In experiments on GaAs (F-43m), the band gap is 1.5 eV (300 K).
Q: What does HSE06@PBE give for GaAs (space group R-3m)?
A: The calculated smallest direct gap is 1.190 eV.

Task: estimate the PBE+D3(BJ) result for AlB5N6 (space group P-62m) (pressure: 0.5 GPa).
Answer: mean electron effective mass 0.97 m_e

When Rb3YF6 (I4/mmm) is measured, a = 6.55, c = 9.4 Å (tetragonal).
Task: estimate the PBEsol result for Rb3YF6 (space group I4/mmm).
Answer: density 3.270 g/cm³, mean distance to the nearest neighbour 2.312 Å, lattice constant a 7.006 Å, lattice constant c 9.503 Å and mean distance from the Y site to its 4 nearest neighbours 2.141 Å

Experiment gives Li3Pb (Fm-3m) a volume of 18.69 Å³/atom (diffraction).
Q: What does r²SCAN give for Li3Pb (space group Fm-3m)?
A: The volume is 18.7 Å³/atom.